Formula & Symmetry & Theory & Remark & Result & experiment \\
\hline
α-Hg3S2Cl2 & I213 & HSE06+D3 & - & calculated least direct gap 3.11 eV; density 6.95 g/cm³; energy above competing phases -50 meV/atom & optical gap 3.2 eV, density 6.8 g/cm³ (single crystal) \\
monoclinic LiNd3YbNiO8 & C2, No. 5 & r²SCAN+U & - & volume 13.2 Å³/atom & - \\
orthorhombic RbBe2CN3 & Pmma, No. 51 & r²SCAN+rVV10 & - & calculated band gap 1.53 eV & - \\
cubic VCrMnAl intermetallic & F-43m, No. 216 & r2SCAN meta-GGA & - & net moment 0.75 μB/atom & - \\
orthorhombic cesium sodium zirconium selenide CsNaZrSe3 & Cmcm, No. 63 & r2SCAN meta-GGA & - & shear modulus 14 GPa; Young's modulus 34 GPa & - \\
tetragonal lithium nitride Li5N2 & I41/amd, No. 141 & r2SCAN meta-GGA & - & density 1.34 g/cm³; energy above competing phases 198 meV/atom; cohesive energy 2.73 eV/atom; states at Fermi level 0.29 per eV per atom & - \\
infinite-layer SrFeO2 & P4/mmm, No. 123 & r²SCAN+U fit to orders, Monte Carlo & - & Néel temperature by the fit to orders 348 K & Néel temperature 473 K (by neutron diffraction and Mössbauer spectroscopy, on a powder) \\
orthorhombic KNaCd2Bi2 intermetallic & Amm2, No. 38 & r2SCAN meta-GGA & - & net moment 0.00 μB/atom & - \\
Li3Fe5S8 & P-42m & r²SCAN+rVV10 & - & volume 19.3 Å³/atom & - \\
rhombohedral lanthanum thorium sulfide LaThS3 & R3c, No. 161 & r²SCAN+rVV10 & - & volume 28.6 Å³/atom & - \\
hexagonal beryllium carbonate & P63/m, No. 176 & r²SCAN+rVV10 & - & density 2.27 g/cm³; energy above competing phases 143 meV/atom; cohesive energy 5.98 eV/atom & - \\
ThOSe & P213 & DFT (PBE) & - & volume 21.5 Å³/atom & ThOSe (P4/nmm): volume 19.10 Å³/atom (diffraction) \\
orthorhombic La3Rh3CdPb2 intermetallic & Amm2, No. 38 & r2SCAN meta-GGA & - & net moment 0.00 μB/atom & - \\
Li4SnS4 & P-421c & DFT (PBEsol) & - & energy of formation -1.04 eV/atom & - \\
rhombohedral ytterbium nickel aluminum oxide Yb6Ni3Al7O24 & R-3c, No. 167 & r²SCAN+U & the magnetic order is undecided & largest atomic moment 1.06 μB; magnetisation 0.08 T; lead of parallel spins over the best other order 0.0 meV per magnetic atom & - \\
orthorhombic lanthanum nickel hydride LaNi2H7 & Amm2, No. 38 & DFT (PBEsol) & - & net moment 0.00 μB/atom & - \\
trigonal Li2CaPo2 & P-3m1, No. 164 & DFT (PBE) & - & density 5.36 g/cm³; cohesive energy 3.05 eV/atom & - \\
RbNaO & P4/nmm & DFT (PBE) & - & density 3.66 g/cm³; cohesive energy 2.70 eV/atom & - \\
monoclinic silver copper sulfide Ag3CuS2 & C2/m, No. 12 & r²SCANh & - & volume 20.1 Å³/atom & Ag3CuS2 (I41/amd): volume 18.41 Å³/atom (diffraction) \\
orthorhombic strontium zirconium oxide Sr2ZrO4 & Cmce, No. 64 & HSE06 hybrid DFT & - & calculated band gap 4.99 eV & - \\
orthorhombic rubidium thallium telluride RbTlTe & Pnma, No. 62 & r²SCAN+rVV10 & - & shear modulus 5 GPa; Young's modulus 14 GPa & - \\
orthorhombic Hg2CdIn intermetallic & C222, No. 21 & r2SCAN meta-GGA & - & volume 25.2 Å³/atom & - \\
orthorhombic rubidium sodium iron oxide RbNaFeO3 & Cmcm, No. 63 & HSE06 hybrid DFT & - & band gap by HSE06 1.69 eV & - \\
monoclinic Ca2Ir2Al intermetallic & C2/c, No. 15 & r2SCAN meta-GGA & - & volume 20.8 Å³/atom & - \\
tetragonal strontium ruthenium phosphide SrRu2P2 & I4/mmm, No. 139 & r2SCAN meta-GGA & - & density 6.34 g/cm³; energy above competing phases -221 meV/atom; cohesive energy 5.28 eV/atom; states at Fermi level 0.31 per eV per atom & - \\
tetragonal potassium tungsten molybdenum oxide K3W2Mo2O12 & P4/mmm, No. 123 & r2SCAN meta-GGA & - & energy of formation -2.28 eV/atom & - \\
orthorhombic potassium sodium nickel fluoride KNaNi2F6 & Cmcm, No. 63 & r2SCAN meta-GGA & - & calculated band gap 3.30 eV & - \\
Pb4HgS5 & Amm2 & r²SCAN+rVV10 & - & energy of formation -0.56 eV/atom & - \\
CsVCl3 & P63/mmc & r²SCAN+U & - & largest atomic moment 2.46 μB; magnetisation 0.00 T; lead of parallel spins over the best other order -105.9 meV per magnetic atom & ordered moment 1.9 μB (CsNiCl3 type, single crystal, for V, extrapolated to 0 K) \\
matlockite-type BaIF & P4/nmm & r²SCAN+rVV10 & - & calculated band gap 4.40 eV & - \\
monoclinic barium cerium protactinium oxide Ba2CePaO6 & C2/m, No. 12 & r2SCAN meta-GGA & the magnetic order is undecided & largest atomic moment 0.93 μB; magnetisation 0.07 T; lead of parallel spins over the best other order 0.0 meV per magnetic atom & - \\
orthorhombic Sc2Se2S & Pmmm, No. 47 & HSE06 hybrid DFT & - & volume 23.6 Å³/atom & - \\